Calculated properties

Compound; Space group; System; experiment; Theory; Remark; Result
CuKH2O2; C2, monoclinic; at 10 GPa; -; hybrid DFT (HSE06); -; theoretical VBM–CBM gap 4.26 eV
VN; Fm-3m, cubic; -; -; DFT (PBE); -; "density of states at the Fermi energy 0.838 states/eV per atom; mean Fermi speed 4.644 10⁵ m/s"
AlSb; F-43m, cubic; -; smallest direct gap = 2.3 eV (zincblende, 0 K, at zone centre); GW (G0W0@PBE); -; theoretical minimum direct band gap 2.218 eV
rhombohedral Sb; R-3m, rhombohedral; -1% biaxial strain in the (0001) plane; unstrained Sb (R-3m): highest zone-centre phonon = 150.8 cm⁻¹ (single crystal, 290 K, femtosecond pump-probe reflectivity); SevenNet-0 (machine-learned potential); without LO-TO splitting; highest Γ-point phonon frequency 140 cm^-1
InBSb2; R3m; at 1 GPa; -; DFT (r2SCAN); -; theoretical VBM–CBM gap 0.00 eV
Ti2Ru3Al3; P-4m2; +1.6% biaxial strain in the (100) plane; -; DFT (PBE); -; theoretical VBM–CBM gap 0.00 eV
HfMgK2O4; C2/m, monoclinic; -1% uniaxial strain along [001]; -; DFT (PBEsol); -; m_e* 0.74 m_0
Sn4Se3S; Pm-3m, cubic; -; -; CHGNet 0.3.0 (machine-learned potential); without LO-TO splitting; highest Γ-point phonon frequency 62 cm^-1